ordered ScIn0.5Ga0.5O3 in #164, [11-20] axis strained uniaxially by +1.5% | GGA-PBEsol | mean electron effective mass 0.27 m_e
NiPt3Ti4Ge4 in #160, (0001) biaxial strain, ε∥ = +3%, ε⊥ = 0 | GGA-PBEsol (remark: doubtful) | mean electron effective mass 2.46 m_e
Rh2PtRu3 in #156 | GGA-PBE | density of states at the Fermi level 1.169 states/eV per atom
Ca3SbN in Pm-3m, -1% uniaxial strain along [110] | PET-OMat-S (machine-learned potential) | volume 23 Å³/atom; vs expt.: unstrained Ca3SbN (Pm-3m): volume 22.87 Å³/atom (diffraction)
Mg2PBr, freestanding sheet | HSE (remark: doubtful) | electron affinity 3.3 eV
ordered HgS0.5Te0.5 in #59 | r²SCAN | density of states within about 0.2 eV of the Fermi level 0.394 states/eV per atom
SnPt2Re2Sb in #160 | GGA-PBEsol | density 14.44 g/cm³ | mean distance to the nearest neighbour 2.616 Å | lattice constant a 4.414 Å | mean distance from the Re site to its 4 nearest neighbours 2.679 Å
MoSiC2 in #115, (001)-plane biaxial strain: +2% | PET-OMat-S (machine-learned potential) | energy relative to the unstrained cell 6.334 meV/atom | mean in-plane stress, positive in tension 4.084 GPa
ordered Sn0.25Si0.75C in #25 | r2SCAN+D3(BJ) | volume 11 Å³/atom
MnZnPO5 in #15 | r²SCAN | net magnetic moment 0.5 μB/atom
ordered Sn0.5Si0.5S2 in #82 | PET-OMAD-S (machine-learned potential) (remark: without LO-TO splitting) | highest zone-center phonon frequency 523 cm-1
ordered In0.8Al0.2Sb in #160 | PET-MAD-S 1.6+D3(BJ) (machine-learned potential) | elastic constant C44 19.77 GPa | Poisson's ratio (Hill average) 0.293 | Vickers hardness (empirical estimate) 3.337 GPa | longitudinal speed of sound in a polycrystal 3.720 km/s | transverse speed of sound in a polycrystal 2.011 km/s | elastic Debye temperature 207.8 K